| Compound | Space group | Case | Theory | Remark | Result | lab value |
|---|---|---|---|---|---|---|
| rhombohedral O₆SeTe | R3̄, No. 148 | uniaxially strained by +2.4% along [0001], zero transverse strain | N12-SX | - | computed smallest direct gap 2.398 eV | - |
| tetragonal AgCuSc₂Se₄ | I4̄, No. 82 | pressure: 4 GPa | PBE0-1/3 | - | computed smallest direct gap 3.919 eV | - |
| rhombohedral B₂BaHfO₆ | R3̄, No. 148 | - | PBEsol | - | computed smallest direct gap 4.818 eV | - |
| rhombohedral ordered Cd₀.₂₅Zn₀.₇₅Te | R3m, No. 160 | - | HSE06 | - | computed smallest direct gap 1.829 eV | - |
| chalcopyrite AgGaS₂ | I4̄2d, No. 122 | +3% (110) biaxial strain | r²SCAN+rVV10 | - | computed smallest direct gap 1.373 eV | unstrained AgGaS2 (I-42d): band gap = 2.75 eV (298 K) |
| Ba2MgO2I2 | I4/mmm | - | HSE06 | - | computed smallest direct gap 4.686 eV | - |
| orthorhombic AlKSeTe | I2₁2₁2₁, No. 24 | +1.2% uniaxial strain parallel to [010] | HSE06 | - | computed smallest direct gap 3.362 eV; energy relative to the unstrained cell 0.556 meV/atom; uniaxial stress, positive in tension 0.445 GPa | - |
| monoclinic As₂NaO₇Y | C2, No. 5 | +1% uniaxial strain parallel to [100] | PBEsol | - | computed smallest direct gap 3.811 eV | - |
| rhombohedral O₃PbSr | R3̄, No. 148 | cell parameters taken from BaPbO₃ | r²SCAN | - | computed smallest direct gap 1.795 eV | unstrained O3PbSr (Pnma): band gap = 1.76 eV (optical) |
| tetragonal As₂Cd | I4₁22, No. 98 | +1.6% uniaxial strain parallel to [001] | PBEsol | doubtful: the gap is so narrow that the bands may be crossed or inverted | computed smallest direct gap 0.752 eV | - |
| cubic AlN | F4̄3m, No. 216 | -0.75% uniaxial strain parallel to [111] | GW (G₀W₀@HSE06) | - | computed smallest direct gap 6.494 eV | AlN (F-43m): smallest direct gap = 5.93 eV (film, spectroscopic ellipsometry) |
| trigonal CrMo₂S₂Se₄ | P3m1, No. 156 | -3% (0001) biaxial strain | HSEsol | not the ground state; doubtful | computed smallest direct gap 0.167 eV | - |
| KLiSeO4 | F-43m | - | WC | - | computed smallest direct gap 3.922 eV | - |
| cubic Ag₃TaTe₄ | P4̄3m, No. 215 | - | mTASK | - | computed smallest direct gap 2.182 eV | - |
| orthorhombic O₂Si | C222₁, No. 20 | +1.5% uniaxial strain parallel to [001] | HSE06 | - | computed smallest direct gap 7.490 eV | unstrained O2Si (P42/mnm): optical gap = 8.75 eV (single crystal, 290 K, optical absorption threshold) |
| trigonal InSSbSe₂ | P3m1, No. 156 | sheared by +4.5% between the [112̄0] and [11̄00] axes | rVV10 | - | computed smallest direct gap 0.490 eV | - |
| monoclinic Pb₅SrTe₆ | C2/m, No. 12 | - | r²SCAN0 | - | computed smallest direct gap 2.362 eV | - |
| MgZn2O3 | I-4m2 | at 2 GPa | r²SCAN | - | computed smallest direct gap 1.988 eV | MgZn2O3 (alloy, P63mc): band gap = 3.99 eV (film, optical transmission) |
| Sr2TeI2 | R-3m | - | HSE06 | - | computed smallest direct gap 4.135 eV | - |
| hexagonal HTeY | P6̄m2, No. 187 | -2.4% uniaxial strain parallel to [0001] | DD-RSH-CAM | - | computed smallest direct gap 2.094 eV | - |
| tetragonal Al₃P₂Sb | I4̄m2, No. 119 | +2% biaxial strain in (001), no Poisson relaxation | HSE06 | - | computed smallest direct gap 1.876 eV | - |
| tetragonal Ca₂NaOP | P4/mmm, No. 123 | - | PBEsol | - | computed smallest direct gap 0.913 eV | - |
| orthorhombic PtRb₂S₂ | Immm, No. 71 | - | DD-RSH-CAM | - | computed smallest direct gap 3.897 eV | - |
| AlB3N4 | P-43m | at 8 GPa | HSE06 | - | computed smallest direct gap 5.057 eV | - |
| tetragonal In₄P₅Y | I4̄m2, No. 119 | - | HSE06 | - | computed smallest direct gap 1.574 eV; hole mass (harmonic mean over directions) 0.406 m_e | - |
| tetragonal I₆PoRb₂ | I4/m, No. 87 | - | r²SCAN | - | computed smallest direct gap 2.228 eV | - |
| BaPbLu4O8 | Amm2 | - | DD-PBE0+SOC | - | computed smallest direct gap 4.478 eV | - |
| tetragonal BeTe₂Zn | P4̄m2, No. 115 | -0.8% uniaxial strain parallel to [110] | HSE12s | - | computed smallest direct gap 2.776 eV | - |
| trigonal CsSe₂Y | P3̄m1, No. 164 | - | HSE06 | - | computed smallest direct gap 2.972 eV | - |
| alpha-SnS | Pnma | - | vdW-DF-cx | doubtful: it relaxed to a cell whose proportions differ from the given one's by over 8% | computed smallest direct gap 0.667 eV | smallest direct gap = 1.23 eV (20 K, photoreflectance) |
| trigonal Al₂GaP₃ | P31m, No. 157 | - | TPSS | - | computed smallest direct gap 2.108 eV | - |
| monoclinic Cd₃Se₄TeZn₂ | Cm, No. 8 | pressure: 4 GPa | HSE06 | - | computed smallest direct gap 1.712 eV | - |